1. TlAuS$_2$ (C2/m, no. 12): DFT (r2SCAN) density 6.97 g/cm³, energy above competing phases 50 meV/atom, cohesive energy 3.07 eV/atom, states at Fermi level 0.08 per eV per atom
2. Li$_{10}$Tl$_2$S$_7$ (P3m1, no. 156): r2SCAN+rVV10 formation energy -1.23 eV per atom
3. Fe$_2$CoIr (Imm2, no. 44): r2SCAN+rVV10 density 12.13 g/cm³, energy above competing phases 57 meV/atom, cohesive energy 5.76 eV/atom, states at Fermi level 0.53 per eV per atom
4. YMgAl (Imma, no. 74): DFT (r2SCAN) formation energy -0.32 eV per atom
5. K2AgCoBr6 (P21/c): r2SCAN+rVV10 density 4.36 g/cm³, energy above competing phases 20 meV/atom, cohesive energy 2.96 eV/atom, states at Fermi level 0.16 per eV per atom
6. demicheleite-(I) (BiSI): an optimally tuned hybrid with spin-orbit coupling computed band gap 1.82 eV; vs experimental value: optical gap 1.58 eV (light polarised E perpendicular to c)
7. Fe$_2$BeAl (Fm$\bar{3}$m, no. 225), no spin: DFT (r2SCAN) volume 10.2 Å³ per atom
8. LiF (P-6m2): DFT (r2SCAN) volume 8.3 Å³ per atom; vs experimental value: LiF (Fm-3m): volume 8.17 Å³/atom (diffraction)
9. ScVAs$_2$Te$_2$ (Imm2, no. 44): DFT (r2SCAN) magnetic moment 0.00 μB per atom
10. Hf(SeO$_3$)$_2$ (Pnnm, no. 58): hybrid DFT (HSE06) computed least direct gap 5.77 eV
11. Mg2B2O5 (P-1): DFT (r2SCAN) density 2.92 g/cm³, energy above competing phases -21 meV/atom, cohesive energy 6.18 eV/atom; vs experimental value: density 2.92 g/cm³ (triclinic)
12. Cu$_5$O$_2$(SeO$_3$)$_2$Cl$_2$ (P$\bar{1}$, no. 2): r2SCAN+rVV10 formation energy -0.83 eV per atom